Simulation summary

SnGe₅ (P3m1), at 6 GPa by HSE06 => volume 23.0 Å³ per atom
calcium orthostannate (I4/mmm) by rigid-ion Morse (force field) => volume 13.7 Å³ per atom [experiment: Ca2SnO4 (Pbam): volume 13.02 Å³/atom (diffraction)]